| crystal | space group | case | method | remark | net magnetic moment μ [Bohr magnetons per atom] | lab value |
|---|---|---|---|---|---|---|
| (110)-oriented CrRh surface | P4/mmm | 5.5 Å film | BLYP | - | 1.5 | - |
| FeMnNi3 | Imm2 | - | DFT (PBEsol) | - | 1.4 | - |
| LaCr2P2 | I4/mmm | - | HSE03 | - | 1.0 | - |
| Pt4Ni | I4/m | - | HSE06 hybrid DFT | doubtful: the run may have ended in a false, metastable or unconverged electronic or spin state | 0.5 | - |
| TaCo3 | I4/mmm | - | BEEF-vdW | - | 0.6 | - |
| (100)-oriented Fe2Co3Ni4 surface | C2/m | 10.0 Å film | DFT-LDA | - | 1.4 | - |
| MnFeGe | Cmcm | - | r2SCAN meta-GGA | doubtful: this method may have relaxed the cell to another structure than the given one | 1.8 | - |
| HfVS2Se2 | C2/m | 2D form, 2 layers | rVV10 | - | 0.2 | - |
| PdCo2NiGe2 | P3m1 | - | HSE06 hybrid DFT | - | 0.5 | - |
| (100)-oriented Fe3Pt4Ni2 surface | C2/m | 3.9 Å film | HSE06 hybrid DFT | doubtful: the cells may be in different spin or electronic states, so their differences needn't come from the stated change | 1.6 | - |
| CuNb2O6 | - | thin film exposing the (100) face, about 11 Å thick (on the ordered crystal's own axes), with S for the outermost O | HISS | - | 0.1 | - |
| Mg4Ce2PtNi | Pm | - | DFT (PBEsol) | - | 0.1 | - |
| AcCuF6 | R-3m | - | HSE06 hybrid DFT | - | 0.2 | - |
| MnFe2B | I-4 | - | r2SCAN meta-GGA | - | 1.9 | - |
| Ti2PtAl3 | P63/mmc | - | BLYP | - | 0.1 | - |
| Ir2CoZn | I-4m2 | (100) surface, 9.2 Å film | HSE06 hybrid DFT | - | 0.5 | - |
| cubic perovskite BaRuO3 | Pm-3m | - | DFT-LDA | - | 0.2 | saturation moment per atom = 0.16 μB (3C cubic perovskite) |
| VTlF2 | - | thin film exposing the (11-20) face, about 10 Å thick (on the ordered crystal's own axes) | DFT (PBEsol) | - | 0.7 | - |
| KNaLiNiO2 | I-4m2 | - | PBEsol+SOC | - | 0.2 | - |
| (101)-oriented Mg4Sc5Ni surface | P4/mmm | 12.6 Å film | r2SCAN+rVV10 | doubtful | 0.2 | - |
| (100)-oriented CrAu8 surface | I4/mmm | 8.6 Å film | r2SCAN meta-GGA | - | 0.5 | - |
| (10-11)-oriented MgMn2F6 surface | R-3 | 9.2 Å film | LDA+U | - | 1.1 | - |
| Fe3Ga | - | (10-10) film, about 13 Å thick, with Ni for the outermost Fe | r2SCAN meta-GGA | - | 1.8 | - |
| TiBiSe2 | P-6m2 | (11-20) surface, 3.5 Å film | r2SCAN meta-GGA | doubtful | 0.3 | - |
| Sr2Mn2SnO8 | C2/m | - | HSE06 hybrid DFT | - | 0.5 | - |
| Fe2AlSi | P4/mmm | (110) surface, 11.8 Å film | DFT (PBEsol) | - | 0.3 | - |
| (010)-oriented Rh3Co7 surface | Amm2 | 12.8 Å film | r2SCAN meta-GGA | - | 1.6 | - |
| FeCo2 | C2/m | (110) surface, 13.6 Å film | HSE06 hybrid DFT | - | 2.3 | - |
| (0001)-oriented Fe3Pt surface | P63/mmc | 6.4 Å film | r2SCAN meta-GGA | - | 2.4 | - |
| Co5Pt6Cu | - | thin film exposing the (010) face, about 11 Å thick ({110} on the underlying tetragonal axes), with Ir for the outermost Co | DFT (PBEsol) | - | 0.6 | - |
| (11-20)-oriented FePd3 surface | R-3m | 6.8 Å film | DFT (PBEsol) | - | 1.0 | - |
| Fe4CoSi | - | (101) film, about 11 Å thick (on the ordered crystal's own axes), with Os for the outermost Fe | DFT (PBEsol) | - | 1.1 | - |